AlGa₃As₄ (Cm, monoclinic), (001) biaxial strain, ε = +1% by HSE06@PBE → calculated min. direct gap 1.348 eV [experiment: Ga0.75Al0.25As (alloy, F-43m): band gap = 1.81 eV (film, 300 K, direct, reflectivity)]
Fe₂Cr₂C (P4/mmm, tetragonal) by PBE (remark: doubtful) → formation energy per atom 0.14 eV/atom
GaFeLa₂O₆ (R3̄, rhombohedral) by r²SCANh (remark: not the ground state) → highest spin moment of any atom 4.013 μB
K2Na2OI2 (I4/mmm) by r²SCAN+rVV10 → formation energy per atom -1.54 eV/atom
Cs₂Rb₂PCl (R3̄m, rhombohedral) by PBE (remark: doubtful: the gap is so narrow that the bands may be crossed or inverted) → calculated min. direct gap 0.277 eV
Sr6GaP5 (P63/mcm) by PET-OMAD-S (machine-learned potential) (remark: without LO-TO splitting) → top zone-centre optical mode 373 cm-1
TaNb2N3 (P3m1) by PET-MAD-S 1.6 (machine-learned potential) → formation energy per atom -0.93 eV/atom
GaTlIn₂Te₄ (I222, orthorhombic) by PBEsol → calculated band gap Eg 0.00 eV
AlGa₂In₃As₆ (P3m1, trigonal) by PET-OMat-S+D3(BJ) (machine-learned potential) → B0 60 GPa
10H-ZnS, uniaxially strained by +4.5% along [0001] by PBE → average lateral strain -0.926 %
HgZnSeTe (Pmm2) by Stillinger-Weber (force field) → lowest zone-center optical phonon frequency (negative if imaginary) 79.30 cm-1
tausonite (TiSrO₃), (001) biaxial strain, ε = -2% by r2SCAN → calculated min. direct gap 2.612 eV [experiment: unstrained TiSrO3 (perovskite, Pm-3m): smallest direct gap = 3.75 eV (ellipsometry)]
Al₂AsSb (P4̄m2, tetragonal) by PBEsol → elastic modulus C13 46.19 GPa, elastic modulus C33 92.39 GPa, elastic modulus C44 42.68 GPa
NiRu₂IrGe₂ (P4̄m2, tetragonal) by PBE → density of states N(E) averaged over approximately EF ± 0.2 eV 1.271 states/eV per atom
CuNi (Pmmn, orthorhombic), under biaxial strain of +1.5% in the (001) plane, other dimensions fixed by PW91 → density of states N(E) averaged over approximately EF ± 0.2 eV 0.976 states/eV per atom, mean Fermi velocity ⟨vF⟩ 2.312 10⁵ m/s
rutile MgF2 (P42/mnm), -3.6% biaxial strain in the (001) plane by PBEsol (remark: without LO-TO splitting) → top zone-centre optical mode 557 cm-1 [experiment: unstrained MgF2 (P42/mnm): highest zone-centre phonon = 515 cm⁻¹ (polarized Raman scattering at room temperature)]